Calculated properties

Crystal & Space group & experimental value & Functional & Remark & Result \\
\hline
Cd4BeTe5 & I-4 & - & DFT-HSE06 & - & calculated smallest direct band-gap energy E$_{g}$,dir 1.92 eV; calculated band gap including spin-orbit coupling 1.61 eV; volumetric mass density 5.65 g cm⁻³; formation energy ΔE$_{cp}$ relative to the most competing phases 18 meV per atom \\
Cr$_{2}$UO$_{6}$ & P-31m, No. 162 & - & DFT-HSE06 & - & calculated smallest direct band-gap energy E$_{g}$,dir 2.75 eV \\
K$_{2}$MgTe$_{2}$ & Ibam, No. 72 & - & DFT-HSE06 & - & calculated smallest direct band-gap energy E$_{g}$,dir 3.33 eV; calculated band gap including spin-orbit coupling 3.07 eV \\
Ag$_{2}$SnTeS$_{2}$ & Cmc2$_{1}$, No. 36 & - & HSE06+D3 & - & calculated smallest direct band-gap energy E$_{g}$,dir 1.23 eV; calculated band gap including spin-orbit coupling 1.17 eV; volumetric mass density 5.59 g cm⁻³; formation energy ΔE$_{cp}$ relative to the most competing phases 104 meV per atom \\
Cd3MnTe4 & Pmm2 & - & DFT-HSE06 & - & calculated smallest direct band-gap energy E$_{g}$,dir 1.91 eV; calculated band gap including spin-orbit coupling 1.70 eV; volumetric mass density 5.41 g cm⁻³; formation energy ΔE$_{cp}$ relative to the most competing phases 2 meV per atom \\
AgAsO$_{3}$ & R-3, No. 148 & - & DFT-HSE06 & - & calculated smallest direct band-gap energy E$_{g}$,dir 2.21 eV \\
Mg2CdZn2Se5 & Imm2 & - & DFT-HSE06 & - & calculated smallest direct band-gap energy E$_{g}$,dir 2.46 eV \\
pyrite-type ZnSe$_{2}$ & Pa-3, No. 205 & - & HSEsol & - & calculated smallest direct band-gap energy E$_{g}$,dir 1.89 eV; volumetric mass density 6.11 g cm⁻³; formation energy ΔE$_{cp}$ relative to the most competing phases 104 meV per atom \\
CuIn$_{2}$AsS$_{2}$ & Cm, No. 8 & - & DFT-HSE06 & - & calculated smallest direct band-gap energy E$_{g}$,dir 0.84 eV \\
Nd$_{2}$O$_{2}$Se & P-3m1, No. 164 & - & HSE06+D3 & 4f levels left out & calculated smallest direct band-gap energy E$_{g}$,dir 3.70 eV; calculated band gap including spin-orbit coupling 2.99 eV \\
MgHgZn2S4 & I-4 & - & r2SCANh & - & calculated smallest direct band-gap energy E$_{g}$,dir 2.60 eV; calculated band gap including spin-orbit coupling 2.58 eV; volumetric mass density 4.62 g cm⁻³; formation energy ΔE$_{cp}$ relative to the most competing phases 22 meV per atom \\
SrAl2O4 & P21 & band gap = 6.5 eV & DFT-HSE06 & - & calculated smallest direct band-gap energy E$_{g}$,dir 6.04 eV \\